First-principles data

Compound  Space group  Method  Formation energy [eV per atom]  experiment
K2S5  P2_12_12_1  r²SCAN+rVV10  -0.72  formation enthalpy = -469 kJ/mol, or -0.6944 eV/atom (powder, 298.15 K, National Bureau of Standards selected value from evaluated thermochemical measurements)
LiGa  Fd-3m  r2SCAN meta-GGA  -0.36  formation enthalpy = -69 kJ/mol, or -0.36 eV per atom (by direct reaction calorimetry)
Ga2S3  R-3c  r2SCAN meta-GGA  -0.63  Ga2S3 (Cc): formation enthalpy = -122.8 kcal/mol, or -1.065 eV/atom (298 K)
VZrSi  P4/nmm  r2SCAN meta-GGA  -0.81  -
TaAg3Te4  P-43m  r²SCAN+rVV10  -0.21  -
Sc2N  R-3m  r2SCAN meta-GGA  -1.42  -
YbF2  P4_2/mnm  r2SCAN meta-GGA  -3.92  YbF2 (Fm-3m): formation enthalpy = -1184 kJ/mol, or -4.09 eV/atom (298 K)
Zr2HfYN4  R3m  r2SCAN meta-GGA  -1.96  -
HgTiAs2O8  C2/m  r2SCAN meta-GGA  -1.68  -
L12-ordered Pt3Co  -  r2SCAN meta-GGA  -0.07  -
Au2Mg  I4/mmm  r²SCAN+rVV10  -0.45  -
hübnerite (WMnO4)  -  r²SCAN+U+rVV10  -2.26  formation enthalpy = -1305 kJ/mol (monoclinic, 298 K)